First-principles data

Q: What does mTASK give for ZnSiN2 in R3m (-1.5% biaxial strain in the (10-10) plane, other dimensions held)?
A: The theoretical lowest direct bandgap is 1.958 eV.

Q: What does DFT-HSE06 give for Al2BAs3 in P3m1 (at 1.5 GPa)?
A: The theoretical lowest direct bandgap is 1.278 eV.

Q: What does DFT-HSE06 give for ordered BaSe0.25Te0.75 in Pmmm, No. 47 (external pressure of 1.5 GPa)?
A: The theoretical lowest direct bandgap is 2.286 eV.

Q: What does DFT-HSE06 give for CdSe in R3m (-1% uniaxial strain along [1-100])?
A: The theoretical lowest direct bandgap is 1.500 eV, the total energy per atom referenced to zero strain is 0.414 meV per atom and the σ (uniaxial, tension positive) is -0.453 GPa.
In the lab, unstrained CdSe (α, P63mc) shows a band gap of 1.74 eV (298 K).

Q: What does r²SCANh give for Ba4Zr3PbO12 in Im-3m, No. 229 (-0.8% uniaxial strain parallel to [111])?
A: The theoretical lowest direct bandgap is 3.869 eV, the total energy per atom referenced to zero strain is 0.669 meV per atom and the σ (uniaxial, tension positive) is -1.798 GPa.

Q: What does DFT-HSE06 give for Be3ZnSe4 in P-43m, No. 215 (+1.5% (110) biaxial strain, out-of-plane dimension fixed)?
A: The theoretical lowest direct bandgap is 3.568 eV.

Task: estimate the DFT-HSE06 result for Lu2WO6 in I-42m, No. 121.
Answer: theoretical lowest direct bandgap 5.883 eV

Q: What does HISS+SOC give for Al2ZnGeO6 in R3, No. 146 (constrained to the Sc2ZnGeO6 lattice)?
A: The theoretical lowest direct bandgap is 5.662 eV.

Task: estimate the EV93 result for CaAlGa3O7 in P1 (+2% uniaxial strain along [010]).
Answer: theoretical lowest direct bandgap 3.534 eV

Task: estimate the DFT-r2SCAN result for AlBP2 in R3m, No. 160 (external pressure of 2 GPa).
Answer: theoretical lowest direct bandgap 1.894 eV

Q: What does mTASK give for CdSbO2I in P2_1/m, No. 11?
A: The theoretical lowest direct bandgap is 3.095 eV.

Task: estimate the DFT-r2SCAN result for BeAg2GeTe3Se in P1, No. 1 (+3% (001) biaxial strain, out-of-plane dimension fixed).
Answer: theoretical lowest direct bandgap 0.670 eV

Q: What does DFT-HSE06 give for half-Heusler TiIrAs in F-43m, No. 216 (+1% (001) biaxial strain, out-of-plane dimension fixed)?
A: The theoretical lowest direct bandgap is 1.372 eV.

Q: What does DFT-HSE06 give for La2SeO5 in Aem2, No. 39 (external pressure of 8 GPa)?
A: The theoretical lowest direct bandgap is 4.389 eV.

Q: What does DD-RSH-CAM give for NaLi2YP2 in P-3m1, No. 164?
A: The theoretical lowest direct bandgap is 2.129 eV.

Task: estimate the DFT-HSE06 result for Ge2N2O in Cmc2_1, No. 36.
Answer: theoretical lowest direct bandgap 4.532 eV

Q: What does DFT-PBEsol give for Hf3SiO8 in I-42m, No. 121 (constrained to the Hf3GeO8 lattice)?
A: The theoretical lowest direct bandgap is 4.658 eV.

Q: What does DD-r²SCANH give for ordered In0.6Ga0.4P0.8As0.2 in Imm2, No. 44 ((001) biaxial strain, ε = -1%)?
A: The theoretical lowest direct bandgap is 1.477 eV.

Q: What does r²SCAN+D3(BJ) give for GeSn2S5Se in P3m1, No. 156?
A: The theoretical lowest direct bandgap is 1.082 eV.

Task: estimate the DFT-PBEsol result for strontium peroxide in Pa-3, No. 205.
Answer: theoretical lowest direct bandgap 3.039 eV

Q: What does DFT-HSE06 give for FrKF2 in R-3m, No. 166 ((0001) biaxial strain, ε = -1.2%)?
A: The theoretical lowest direct bandgap is 7.103 eV.

Q: What does DD-RSH-CAM give for rhombohedral ZIS ((0001) biaxial strain, ε = +1.5%)?
A: The theoretical lowest direct bandgap is 1.487 eV.
Experimentally, unstrained ZnIn2S4 (R3m) has a band gap of 2.99 eV (single crystal, 91 K, optical absorption).

Q: What does MS0 give for Hg2PCl2 in C2/m, No. 12?
A: The theoretical lowest direct bandgap is 2.459 eV.

Q: What does r²SCAN50 give for K2TlInI4 in P2/m, No. 10?
A: The theoretical lowest direct bandgap is 5.463 eV.

Task: estimate the DFT-HSE06 result for Pb2MgSnTe4 in R3m.
Answer: theoretical lowest direct bandgap 0.887 eV and hole conductivity effective mass (directional harmonic mean) 0.129 mₑ

Task: estimate the BLYP result for AgTlGeCl6 in P312, No. 149.
Answer: theoretical lowest direct bandgap 0.847 eV

Q: What does vdW-DF2 give for Na2YInO4 in P2/m, No. 10?
A: The theoretical lowest direct bandgap is 2.178 eV.

Task: estimate the DFT-HSE06 result for LaSc3GaN5 in R3m, No. 160 (constrained to the YSc3GaN5 lattice).
Answer: theoretical lowest direct bandgap 1.499 eV

Q: What does PBE0 give for Na2AgCl3 in Immm, No. 71?
A: The theoretical lowest direct bandgap is 5.253 eV, the polycrystalline shear modulus in the Voigt-Reuss-Hill approximation is 12.67 GPa, the modulus of elasticity (Hill average) is 33.31 GPa, the VRH Poisson's ratio is 0.315, the isotropic aggregate VP is 3.809 km/s and the transverse acoustic velocity vT in polycrystalline form is 1.981 km/s.

Q: What does HISS+SOC give for TiSe2Cl2 in P-1, No. 2 (constrained to the ZrSe2Cl2 lattice)?
A: The theoretical lowest direct bandgap is 2.270 eV.

Task: estimate the HLE17 result for aluminium sulfide in P3m1, No. 156 (constrained to the Al2Se3 lattice).
Answer: theoretical lowest direct bandgap 3.046 eV
Measurements on unstrained Al2S3 (α, P61) find a band gap of 4.1 eV (300 K).

Task: estimate the DFT-HSE06 result for NaRa2O6Br in Fm-3m (-1.5% biaxial strain in the (001) plane).
Answer: theoretical lowest direct bandgap 2.854 eV